r-TiAl<sub>2</sub>, -1.5% biaxial strain parallel to (001) by EAM (force field) -> average volume per atom 16 Å³/atom [observed: unstrained TiAl2 (Cmmm): volume 16.09 Å³/atom (diffraction)]
Ru2As3P (space group Pm) by DFT-PBEsol -> average volume per atom 16 Å³/atom
Mg2C3 (space group Pnnm), +2% biaxial strain in the (001) plane by PET-OMat-S (machine-learned potential) -> average volume per atom 13 Å³/atom
La4PdAg3 (space group Pmm2), +0.75% biaxial strain in the (001) plane by DFT-HSE06 -> average volume per atom 29 Å³/atom